Calculated properties

When karrooite (MgTi$_2$O$_5$) (space group Cmcm, No. 63) is calculated with r²SCAN+rVV10, the theoretical band gap is 3.23 eV. Measurements on it find a band gap of 3.4 eV (pseudobrookite). We ran r²SCAN+D3(BJ) on a 2D sheet of monoclinic MoSSe (space group Cm, No. 8) (1 layer) and found that its theoretical band gap is 1.65 eV. Experimentally, MoSSe (P3m1) has an optical gap of 1.78 eV (film, 1 layer, 0 K, photoluminescence of the neutral exciton). When a (010)-oriented film of ordered Sn$_{0.5}$Si$_{0.5}$O$_2$ (about 10 Å thick ({110} on the underlying tetragonal axes)) is calculated with r²SCAN+D3(BJ)-ATM, the theoretical band gap is 1.71 eV. We ran DFT (PBE) on monoclinic ordered In$_{0.5}$Ga$_{0.25}$Al$_{0.25}$P (space group Pm, No. 6) and found that its theoretical band gap is 1.04 eV. In experiments on In0.5Ga0.25Al0.25P (alloy, F-43m), the band gap is 2.25 eV (disordered alloy, at direct-indirect crossover composition). When In4GaP5 (space group R3m) is calculated with hybrid DFT (HSE06), the theoretical band gap is 1.14 eV. Experimentally, Ga0.2In0.8P (alloy, F-43m) has a band gap of 1.54 eV (single crystal, 300 K, direct, absorption). When rhombohedral InSe (space group R3m, No. 160) is calculated with LAK, the theoretical band gap is 1.10 eV. As measured, it has a band gap of 1.25 eV (γ, single crystal, 298 K, PL peak energy, exfoliated multilayer flake about 20 nm thick, photoluminescence). We ran DFT-LDA on a 2D sheet of orthorhombic SnO (space group Pmn2$_1$, No. 31) (4 layers) and found that its theoretical band gap is 1.50 eV. In the lab, SnO (P4/nmm) shows an optical gap of 4.2 eV (nanostructure, 1 layer, electron energy-loss onset). When orthorhombic Sb$_2$Se$_3$ (space group Pnma, No. 62) is calculated with HSE06@PBE, the theoretical band gap is 1.19 eV. In the lab, Sb2Se3 (Pnma) shows a band gap of 1.2 eV (orthorhombic). When the (11-20) surface of rhombohedral ordered LiCd$_{0.5}$Zn$_{0.5}$P (space group R3m, No. 160) (8.4 Å film) is calculated with PBE0@PBE, the theoretical band gap is 2.46 eV. When the (0001) surface of layered hexagonal AlN (space group P6$_3$/mmc, No. 194) (6.3 Å film) is calculated with HSE06@PBE, the theoretical band gap is 4.38 eV. Experimentally, bulk AlN (wurtzite, P63mc) has a band gap of 6.2 eV (298 K). When HfZr3C4 (space group Cmmm) is calculated with DFT (PBEsol), the theoretical band gap is 0.00 eV. When the (11-20) surface of trigonal NbMoCN (space group P3m1, No. 156) (8.8 Å film) is calculated with DFT (r2SCAN), the theoretical band gap is 0.00 eV. We ran HSE06@PBE on a sheet of Ga2TeSe (space group R3m) (2 layers) and found that its theoretical band gap is 1.61 eV. Measurements on GaTe0.5Se0.5 (alloy, monoclinic, C2/m) find a band gap of 1.8 eV (nanostructure, photoluminescence). We ran HSE06@PBE on B1 NaCl and found that its theoretical band gap is 6.49 eV. As measured, it has a band gap of 8.8 eV (cubic). We ran PBE0@PBE on a 2D sheet of monoclinic HfPtS$_4$ (space group P2/m, No. 10) (2 layers) and found that its theoretical band gap is 2.25 eV. When the (11-20) surface of rhombohedral InAlO$_3$ (space group R3m, No. 160) (6.6 Å film) is calculated with DFT (r2SCAN), the theoretical band gap is 2.06 eV. We ran PBE0@PBE on monoclinic ordered ZnS$_{0.25}$Se$_{0.25}$Te$_{0.5}$ (space group Pm, No. 6) and found that its theoretical band gap is 2.79 eV. We ran DFT-LDA on monoclinic Hf$_5$CP$_2$N$_2$ (space group Cm, No. 8) and found that its theoretical band gap is 0.00 eV. When the (001) surface of cubic PdSe$_2$ (space group Pa-3, No. 205) (6.1 Å film) is calculated with RPBE, the theoretical band gap is 0.00 eV. Experimentally, bulk PdSe2 (layered pentagonal, Pbca) has a band gap of 0.5 eV (optical transmission and reflection). We ran HSEsol on the (100) surface of tetragonal Na$_4$MgTe$_2$Cl$_2$ (space group I4/mmm, No. 139) (11.8 Å film) and found that its theoretical band gap is 2.13 eV. We ran HSE06@PBE on monoclinic NaOH and found that its theoretical band gap is 4.80 eV. We ran DFT (PBEsol) on the (110) surface of rutile (TiO$_2$) (6.4 Å film) and found that its theoretical band gap is 2.38 eV. Measurements on bulk TiO2 (rutile, P42/mnm) find a band gap of 3.0 eV. When tetragonal ordered In$_{0.6}$Ga$_{0.4}$P (space group I-4m2, No. 119) is calculated with PBE+D3, the theoretical band gap is 0.69 eV. When the (100) surface of orthorhombic BiSbSe$_3$ (space group Pnma, No. 62) (11.6 Å film) is calculated with DFT (PBE) (remark: doubtful: the k-points may have missed a band edge, or a crossing of bands), the theoretical band gap is 0.96 eV. We ran DFT (PBEsol) on the (001) surface of cubic GdB$_{12}$ (space group Fm-3m, No. 225) (11.2 Å film) and found that its theoretical band gap is 0.00 eV. We ran SCAN on cubic SrPb$_3$ (space group Pm-3m, No. 221) and found that its theoretical band gap is 0.00 eV. Experiment gives it a band gap of 0 eV (a metal, no gap). We ran rev-vdW-DF2 on a 2D sheet of hexagonal BP (space group P6$_3$/mmc, No. 194) (1 layer) and found that its theoretical band gap is 0.92 eV. In experiments on bulk BP (phase not stated), the band gap is 2.1 eV (indirect, approximate). We ran HSE06@PBE on orthorhombic ordered Zr$_{0.5}$Hf$_{0.5}$O$_2$ (space group Pmmn, No. 59) and found that its theoretical band gap is 6.28 eV. When the (111) surface of isoferroplatinum (Pt$_3$Fe) (8.9 Å film) is calculated with DFT (PBEsol) (remark: not the ground state), the theoretical band gap is 0.00 eV. When the (11-20) surface of trigonal CdAs$_2$O$_6$ (space group P-31m, No. 162) (7.3 Å film) is calculated with DFT (PBEsol), the theoretical band gap is 1.58 eV. When Ba2ZrMnO6 (space group P4/mmm) is calculated with DFT (PBEsol) (remark: not the ground state), the theoretical band gap is 0.00 eV. We ran DFT (PBE) on the (001) surface of Au (space group Fm-3m) (6.1 Å film) and found that its theoretical band gap is 0.00 eV. In the lab, bulk Au (Fm-3m) shows a band gap of 0 eV (a metal, no gap).